Calculated properties

## W2MoSi6 (001) surface (space group #21), 19.8 Å thick film
PBE results
work function: 4.43 eV

## Co3Sn2S2 (space group #166)
revPBE results
electronic density of states near the Fermi level (within about 0.4 eV): 0.521 states/eV per atom
DOS spin polarization near EF: 20.94 %
largest atomic spin magnetic moment: 0.333 μB
experimental value: ordered moment = 0.3 μB (rhombohedral shandite, for Co, earlier transport measurements as cited)

## TaSnS2 (space group #194), point defect V_Sn×, 32-atom host supercell, chemical potentials taken from the elemental phases
PW91 results
remark: doubtful: it includes the strain energy of another functional's geometry
defect formation enthalpy ΔHf: 0.57 eV

## HgSnSe3 (space group #156), two-dimensional crystal, number of layers: 1
LDA results
remark: doubtful
work function: 6.09 eV

## ordered HgS0.5Se0.5 (space group #156), point defect V_Se×, 36-atom simulation cell, -3% equibiaxial strain parallel to (0001)
PBE results
avg. 1NN radial relaxation around the defect (+ outward, − inward): -0.322 angstrom
maximum host-atom displacement: 0.733 angstrom

## ordered WS1.5Se0.5 (space group #26)
HSEsol results
theoretical lowest direct bandgap: 1.857 eV

## CdSiAs2 (space group R3m), neutral Cd vacancy, 28-atom cell
PBEsol results
avg. 1NN radial relaxation around the defect (+ outward, − inward): -0.491 angstrom
maximum host-atom displacement: 0.643 angstrom

## VO2 (space group Pnma), (010) surface, 3.8 Å film
PBE+U results
largest atomic spin magnetic moment: 1.150 μB

## In2GaAl2P5 (010) surface (space group #8), 6.0 Å thick film
PBEsol results
ionization potential (IP): 5.48 eV

## Sn2GeSiO8 (space group #3)
r2SCAN results
a-axis length: 4.506 angstrom
lattice constant b: 5.448 angstrom
c: 4.907 angstrom

## In3GaSb4 (space group P-43m)
r2SCAN results
ρ: 5.569 g/cm^3
avg. NN distance rNN: 2.745 angstrom
a-axis length: 6.453 angstrom
average nearest-neighbor distance around In (CN = 4): 2.829 angstrom
average nearest-neighbor distance around Ga (CN = 4): 2.694 angstrom

## Be2CdZnTe2Se2 (space group #8)
PET-OMat-S (machine-learned potential) results
bulk modulus K: 52 GPa

## Cs3Cu2AuZr3N6 (space group C222)
WC results
remark: doubtful: it includes the strain energy of another functional's geometry
formation enthalpy: -0.52 eV atom⁻¹

## ordered Cd0.5Zn0.5O (space group #156), point defect In_Cd, sublattice concentration 1/9
SevenNet-0 (machine-learned potential) results
substitutional energy: -1.05 eV

## InGa2As2Sb (11-20) surface (space group #156), 6.3 Å thick film
PBEsol results
avg. NN distance rNN: 2.522 angstrom
z_max − z_min of the slab's atomic positions: 4.878 angstrom
shortest nearest-neighbor distance: 2.440 angstrom

## HfSiTe (100) surface (space group #129), 9.1 Å thick film
r2SCAN results
electronic density of states near the Fermi level (within about 0.2 eV): 0.515 states/eV per atom

## HfTa2C3 (space group #164), point defect Ta_Hf×, supercell size: 48 atoms
MS2 results
electronic density of states near the Fermi level (within about 0.4 eV): 0.261 states/eV per atom

## Hf2ZrSeS5, two-dimensional crystal
PBEsol results
electron affinity: 5.22 eV

## Al2GaPAs2 (100) surface (space group #44), 4.0 Å thick film
PBE results
ionization potential (IP): 5.53 eV

## BAs (space group #194), two-dimensional crystal, 3L
rev-vdW-DF2 results
avg. NN distance rNN: 1.956 angstrom
distance between the outermost atomic planes: 7.320 angstrom
average layer-to-layer distance: 3.656 angstrom

## ordered Sc0.5Ga0.5N (space group #123)
SevenNet-l3i5 (machine-learned potential) results
mixing energy relative to ScN and GaN in the Fm-3m structure: 15.21 meV atom⁻¹

## PbSiGe2 (11-20) surface (space group #156), 6.3 Å thick film
r2SCAN+SOC results
remark: doubtful: it includes the strain energy of another functional's geometry
surface energy γ: 0.64 J m-2

## TaNb3N4 (space group Imm2), (100) surface, 5.9 Å film
PBEsol results
avg. NN distance rNN: 2.062 angstrom
z_max − z_min of the slab's atomic positions: 4.367 angstrom
shortest nearest-neighbor distance: 1.988 angstrom

## CoNi2Al3 (10-10) surface (space group #164), 7.0 Å thick film
r2SCAN+rVV10 results
theoretical VBM–CBM gap: 0.00 eV

## Rb4HCl3 (space group P4/mmm)
PET-MAD-S 1.6 (machine-learned potential) results
bulk modulus K: 15 GPa

## MgZnSSe (space group R3m), (11-20) surface, 6.0 Å film
PBEsol results
surface energy γ: 0.51 J m-2

## WMoS2Se2 (space group Cm), sheet, 1 layer
LDA results
electron affinity: 4.17 eV

## Pt2Mo-type VNi2 (space group Immm), (010) surface, 7.1 Å film
PBE results
electronic density of states near the Fermi level (within about 0.2 eV): 1.341 states/eV per atom

## cubic antiperovskite K3AuO
PBE results
bulk modulus K: 23 GPa

## HfNb2TiC4 (010) surface (space group #12), 6.3 Å thick film
PBEsol results
avg. NN distance rNN: 2.087 angstrom
z_max − z_min of the slab's atomic positions: 4.696 angstrom
shortest nearest-neighbor distance: 2.030 angstrom

## Mg2Hg2SeTe3 (space group #6)
r2SCAN+D3(BJ) results
remark: doubtful: it includes the strain energy of another functional's geometry
formation enthalpy: -0.64 eV atom⁻¹

## HfZrSi2O8 (space group #82)
HSE06@PBE results
theoretical VBM–CBM gap: 6.40 eV